Calculated properties

Measurements on unstrained Sn3SSe5 (alloy, P-3m1) find an optical gap of 1.41 eV (300 K, piezoreflectance). According to GW (G0W0@HSE06), Sn<sub>3</sub>SSe<sub>5</sub> in R3 (+2.4% shear strain between [1-100] and [11-20]) has a calculated E<sub>g</sub> of 1.5 eV. At the B3PW91 level, the cesium lithium zirconium fluoride CsLiZrF<sub>6</sub> in P312 shows a calculated E<sub>g</sub> of 9.4 eV. At the HSE06+D3(BJ) level, zinc silicon nitride in R3m (at 15 GPa) shows a calculated E<sub>g</sub> of 2.1 eV. When unstrained Cu2ZnSiTe4 (stannite, I-42m) is measured, the band gap is 1.47 eV (300 K, direct). At the DFT (LDA) level, stannite Cu2ZnSiTe4 in I-42m (-1.2% biaxial strain in the (100) plane) shows a calculated E<sub>g</sub> of 0.2 eV. At the HISS+SOC level, the tin vanadium oxide SnV<sub>2</sub>O<sub>6</sub> in C2/c (on the lattice of SnNb2O6) shows a calculated E<sub>g</sub> of 2.0 eV. Experiment gives NbPt (phase not stated) a band gap of 0 eV (a metal, no gap). According to AM05, NbPt intermetallic in P2/m has a calculated E<sub>g</sub> of 0.0 eV. According to r2SCAN+SOC, CaRhZn<sub>2</sub> intermetallic in R3m has a calculated E<sub>g</sub> of 0.0 eV. At the DD-RSH-CAM level, ordered Mg<sub>0.25</sub>Hg<sub>0.25</sub>Zn<sub>0.5</sub>S in R3m (+2.4% biaxial strain in the (0001) plane, other dimensions held) shows a calculated E<sub>g</sub> of 2.4 eV. At the HISS level, La2SnGe in Pm shows a calculated E<sub>g</sub> of 0.0 eV. Experiment gives GeO2 (amorphous) an optical gap of 5.6 eV (absorption edge, fused glass). According to LC-ωPBE, germanium dioxide in I4<sub>1</sub>/amd has a calculated E<sub>g</sub> of 10.1 eV. According to optB88-vdW, TiIrRhIn intermetallic in I-4m2 has a calculated E<sub>g</sub> of 0.0 eV. According to DFT-r2SCAN, ordered CuAl<sub>0.5</sub>Ga<sub>0.5</sub>S<sub>2</sub> in I-4 has a calculated E<sub>g</sub> of 1.7 eV. At the DFT-HSE06 level, LuCuSe2 in Pnma shows a calculated E<sub>g</sub> of 2.3 eV. At the Hartree-Fock level, LaSb2O4Cl in P4/mmm (on the lattice of LuSb2O4Cl) shows a calculated E<sub>g</sub> of 7.3 eV. At the DFT-HSE06 level, SnGeO<sub>3</sub> in R3m shows a calculated E<sub>g</sub> of 0.0 eV. According to DFT-PBEsol, SrZrO3 in Pnma (+4.5% shear strain between [010] and [100]) has a calculated E<sub>g</sub> of 3.7 eV. According to rev-vdW-DF2, GaInNSb in Pm has a calculated E<sub>g</sub> of 0.0 eV. According to DFT-r2SCAN, ordered AuAlSe<sub>1.5</sub>Te<sub>0.5</sub> in C2 has a calculated E<sub>g</sub> of 1.5 eV. Experiment gives unstrained CaF2 (Fm-3m) a band gap of 12.6 eV. According to HISS, α-calcium fluoride (-2% uniaxial strain along [110]) has a calculated E<sub>g</sub> of 10.6 eV. According to HSE06+D3(BJ), At2I in C2 has a calculated E<sub>g</sub> of 1.4 eV. At the DFT-HSE06 level, HfSi<sub>2</sub>C<sub>3</sub> in P3m1 shows a calculated E<sub>g</sub> of 1.8 eV. At the DFT-HSE06 level, Sc4SbTe4 in C2/m (-2% uniaxial strain along [001]) shows a calculated E<sub>g</sub> of 0.0 eV. At the PBEsol+D3(BJ) level, the cadmium zinc sulfide CdZn<sub>2</sub>S<sub>3</sub> in P3m1 (at 1.5 GPa) shows a calculated E<sub>g</sub> of 1.7 eV. At the DFT-PBEsol level, the sodium silver gold carbide Na<sub>3</sub>AgAu<sub>2</sub>C<sub>6</sub> in C2/m shows a calculated E<sub>g</sub> of 0.9 eV.